## SnGeSc₂S₅ (R3m)
rVV10 results
volume: 23.2 Å³ per atom

## Pb2Cd2S3Te (Pm)
HSE06 results
volume: 30.6 Å³ per atom

## Lu$_{2}$Sc$_{2}$S$_{4}$BrCl$_{3}$ (Fmm2)
r²SCAN+D3(BJ) results
volume: 24.8 Å³ per atom

## Gd$_{2}$La$_{2}$ON$_{3}$ (Pm)
r2SCAN results
volume: 16.6 Å³ per atom

## Ag$_{2}$PbGeS$_{2}$Se$_{2}$ (C2)
r2SCAN results
volume: 24.6 Å³ per atom

## NiAs-type PdTe, +2.4% biaxial strain in the (10-10) plane
r2SCAN results
volume: 22.1 Å³ per atom
measured: unstrained PdTe (P63/mmc): volume 21.17 Å³/atom (diffraction)

## Cu
LDA results
volume: 10.9 Å³ per atom
measured: volume 11.81 Å³/atom (diffraction)

## Ba3Y4O9 (R3)
MACE-MPA-0 (machine-learned potential) results
volume: 17.6 Å³ per atom

## Ca2AuPd (P4/mmm)
PET-OMAD-S (machine-learned potential) results
volume: 21.8 Å³ per atom

## HgP$_{2}$ (P6$_{3}$/mmc), at 8 GPa
HSE06+D3(BJ) results
remark: doubtful: it relaxed to a cell whose proportions differ from the given one's by over 8%
volume: 17.2 Å³ per atom

## ordered Sn$_{0.25}$Si$_{0.75}$O$_{2}$ (C2/m)
PBEsol results
volume: 8.8 Å³ per atom

## ordered InAs$_{0.75}$Sb$_{0.25}$ (R3m), -0.5% biaxial strain in the (0001) plane
r²SCAN+SOC results
volume: 29.9 Å³ per atom